Simulation summary

Nb2WTiO8 (Pm)
functional: r²SCAN
volume: 11.3 Å³ per atom

ordered Sn0.5Ge2.5N4 (Pm)
functional: PBEsol
volume: 13.0 Å³ per atom

CaPbTi2O6 (P4mm), under uniaxial strain of +0.75% in the [110] direction
functional: PBE
strain averaged over the two transverse directions: -0.422 %

PbZnF4 (Cmc21)
functional: PBEsol
calculated VBM–CBM gap: 4.42 eV

niobium monophosphide (I41md)
functional: PBE
lattice constant a: 3.343 Å
unit cell dimension c: 11.44 Å
density: 6.437 g/cm3
average nearest-neighbor distance ⟨d_NN⟩: 2.541 Å
expt.: a = 3.332 Å, density 6.5 g/cm³ (tetragonal, 298 K)

beta-Nb2N (P-31m)
functional: PBEsol
formation energy from the elements: -1.11 eV/atom
expt.: formation enthalpy -255.6 kJ/mol, or -0.8832 eV/atom (298.15 K, combustion bomb calorimetry)

HfVSiGe (Pmm2), P = 10 GPa
functional: r²SCAN
calculated VBM–CBM gap: 0.00 eV

GeTaCSn (R3m)
functional: rVV10
volume: 20.7 Å³ per atom

CdI2-type hafnium(IV) sulfide, -1.5% biaxial strain parallel to (0001)
functional: PBE+D3(BJ)
ε_zz (z normal to the (0001) plane): 0.528 %

ordered Ta0.375Nb0.625N (Pm), P = 16 GPa
functional: r²SCAN
DOS within ~0.4 eV of E_F: 0.163 states/eV per atom

1T-SnSe2 (P-3m1), +1.5% uniaxial strain along [11-20], other dimensions held
functional: PBE+D3(BJ)
energy relative to the unstrained structure: 1.753 meV per atom
stress along the uniaxial loading direction (positive for tension): 1.460 GPa

BaSrHfNbO6 (P4/nmm)
functional: PBE
formation energy from the elements: -3.10 eV/atom

MoWO6 (P4/mmm), +1% biaxial strain in the (001) plane
functional: PBEsol
volume: 13.9 Å³ per atom

CsAuAgCl3 (Ama2), +3.6% biaxial strain parallel to (001)
functional: PBE
volume: 37.3 Å³ per atom

YInN2 (P3m1)
functional: rSCAN
calculated lowest direct bandgap: 1.121 eV

NbWC2 (Pmm2)
functional: WC
DOS within ~0.2 eV of E_F: 0.631 states/eV per atom
average v_F: 3.597 10⁵ m/s

chalcopyrite zinc tin antimonide, P = 2 GPa
functional: r²SCAN
volume: 30.4 Å³ per atom

NaLiV2O4 (P-3m1), using the NaLiNb2O4 cell parameters
functional: GW (G0W0 from PBE)
calculated lowest direct bandgap: 1.392 eV

Fe3PtB4 (Imm2), on the lattice of Fe3NiB4
functional: PBEsol
DOS within ~0.2 eV of E_F: 0.587 states/eV per atom
spin polarization near E_F: -53.61 %
maximum site-projected spin moment: 1.104 Bohr magnetons

KTaS3 (R3m), P = 6 GPa
functional: PBE0
calculated VBM–CBM gap: 1.39 eV

Co2C (Pnnm), +3% shear strain between [001] and [010]
functional: LDA
DOS within ~0.2 eV of E_F: 0.886 states/eV per atom
energy relative to the unstrained structure: 2.572 meV per atom
τ: 3.123 GPa

NbW3S7Se (Pm)
functional: PBE+D3(BJ)
remark: doubtful
DOS within ~0.4 eV of E_F: 0.234 states/eV per atom

GaAl5N6 (Pm)
functional: PBE0@PBE
calculated lowest direct bandgap: 5.148 eV

lead zirconate titanate 50/50 (Pmm2), -0.5% biaxial strain parallel to (001)
functional: MACE-MPA-0 (machine-learned potential)
remark: doubtful: it relaxed to a cell whose proportions differ from the given one's by over 8%; without LO-TO splitting
top zone-centre optical mode: 745 cm-1